Calculated properties

Mn2Pd3Cu (P4/mmm) by r2SCAN (remark: not the ground state) → calculated E_gap 0.00 eV
strontium tin antimonide Sr₂SnSb₂ (#127) by HSE06 → calculated E_gap 0.00 eV
ScAgF4 (P21/c), (010) surface, 7.8 Å film by HSE06 → calculated E_gap 4.31 eV
sodium calcium tantalum nitride NaCaTa₂N₄ (#10) by BEEF-vdW → calculated E_gap 0.00 eV
intermetallic MoMnFeAl (#216) by PBEsol → calculated E_gap 0.00 eV
In₃P₂As (#5) by PBEsol+D3 → calculated E_gap 0.20 eV
intermetallic Fe₂PtNi (#166), (11-20) surface plane, 3.9 Å slab by HSE12s → calculated E_gap 0.00 eV
intermetallic Ag₇Al (#139), (100) surface plane, 6.1 Å slab by HSE06 → calculated E_gap 0.00 eV
EuNiGe3 (I4mm), (100) surface, 8.6 Å film by r2SCAN → calculated E_gap 0.00 eV [measured: bulk EuNiGe3 (I4mm): band gap 0 eV (metallic, no gap)]
strontium platinum zinc germanide SrPt₂ZnGe, (100) film, approximately 9 Å thick, indexed in the unit cell of the ordered structure by WC → calculated E_gap 0.00 eV
intermetallic HfPd₂In (#123) by HSE06 → calculated E_gap 0.00 eV [measured: HfPd2In (Heusler, Fm-3m): band gap 0 eV (a metal, no gap)]
titanium aluminum nitride TiAl₃N₄ (#139), (100) surface plane, 8.2 Å slab by HSE06 → calculated E_gap 0.00 eV
calcium vanadium oxide Ca₃V₂O₈ (#12) by RS-DDH → calculated E_gap 5.84 eV [measured: Ca3V2O8 (R3c): optical gap 3.5 eV (fundamental absorption boundary, optical absorption)]
CaPdO3 (Cmcm) by DD-r2SCANH → calculated E_gap 2.05 eV
intermetallic CaLaPdCu (#6) by AM05 → calculated E_gap 0.00 eV
intermetallic LaY₂In (#119), (100) surface plane, 7.1 Å slab by HSE06 → calculated E_gap 0.00 eV
InGa₂Al₃SbP₅ (#146) by vdW-DF2 → calculated E_gap 1.21 eV
indium manganese iodide InMnI₃, (110) film, roughly 8 angstroms thick, using the ordered phase's crystallographic axes, outermost iodine atoms replaced by chlorine by r2SCAN → calculated E_gap 2.12 eV
KNaTaNbO6 (Pmmm) by Hartree-Fock → calculated E_gap 11.47 eV
calcium manganese oxide Ca₂MnO₄, (010) film, approximately 14 Å thick, indexed in the unit cell of the ordered structure by HSE06 → calculated E_gap 2.80 eV
lead cadmium tin telluride Pb₂CdSnTe₄ (#99), (110) surface plane, 15.8 Å slab by HSE06 (remark: doubtful) → calculated E_gap 0.50 eV
Sr₂YSbO₆ (#148), (11-20) surface plane, 11.7 Å slab by HLE16 → calculated E_gap 2.79 eV
hafnium niobium molybdenum carbide HfNb₂MoC₄ (#12), (010) surface plane, 7.9 Å slab by HSE06 → calculated E_gap 0.00 eV
hafnium telluride Hf₃Te₂ (#139), sheet, 3L by HSE06+D3(BJ) → calculated E_gap 0.00 eV